Simulation summary

WC run on Cs2SnBr3I3 [Fmm2] (remark: doubtful: it includes the strain energy of another functional's geometry) finished: formation enthalpy = -1.2 eV/atom
PET-OMat-S (machine-learned potential) run on Y2Zn17 [R-3m] finished: formation enthalpy = -0.2 eV/atom; vs lab value: formation enthalpy = -533 kJ/mol (298 K, Zn vapour pressure)
r2SCAN+rVV10 run on Pb₄SnS₃Te₂ [I4mm] (remark: doubtful: it includes the strain energy of another functional's geometry) finished: formation enthalpy = -0.5 eV/atom
revPBE run on 6H-perovskite LiBa₃Ru₂O₉ (remark: not the ground state; doubtful: it includes the strain energy of another functional's geometry) finished: formation enthalpy = -1.9 eV/atom
TPSS run on monoclinic ZrO₂ (remark: doubtful: it includes the strain energy of another functional's geometry) finished: formation enthalpy = -3.5 eV/atom; vs lab value: formation enthalpy = -1100.6 kJ/mol (monoclinic, 298 K)
GGA-PBE run on MgMn₆Al₂GaAs₃ [P6̄m2] finished: formation enthalpy = -0.2 eV/atom
GGA-PBEsol run on MgVAsO₆ [Cm] finished: formation enthalpy = -2.0 eV/atom
GGA-PBEsol run on MgZnO2 [R-3m] finished: formation enthalpy = -2.1 eV/atom
SevenNet-0 (machine-learned potential) run on Cs12O2Br5Cl3 [R32] finished: formation enthalpy = -1.7 eV/atom
r²SCAN run on Li₂TaSbO₆ [R3̄] finished: formation enthalpy = -2.4 eV/atom
MACE-MPA-0 (machine-learned potential) run on GaPO4 [I-4] finished: formation enthalpy = -2.3 eV/atom; vs lab value: GaPO4 (trigonal, P3121): formation enthalpy = -1413 kJ/mol
optB88-vdW run on Sn3SiO8 [P2/m] (remark: doubtful: it includes the strain energy of another functional's geometry) finished: formation enthalpy = -1.9 eV/atom
GGA-PBEsol run on In₃Ga₂Te₃Se₂ [C2/m] (remark: doubtful: it includes the strain energy of another functional's geometry) finished: formation enthalpy = -0.3 eV/atom
LDA run on InAlAsP [Pmn2₁] finished: formation enthalpy = -0.4 eV/atom
PBE+D3 run on ordered Sb₂Se₀.₅S₂.₅ [Cm], 2D form, layer count 1 finished: formation enthalpy = -0.3 eV/atom
MACE-MPA-0+D3(BJ) (machine-learned potential) run on Al2InGaO6 [R3] finished: formation enthalpy = -2.6 eV/atom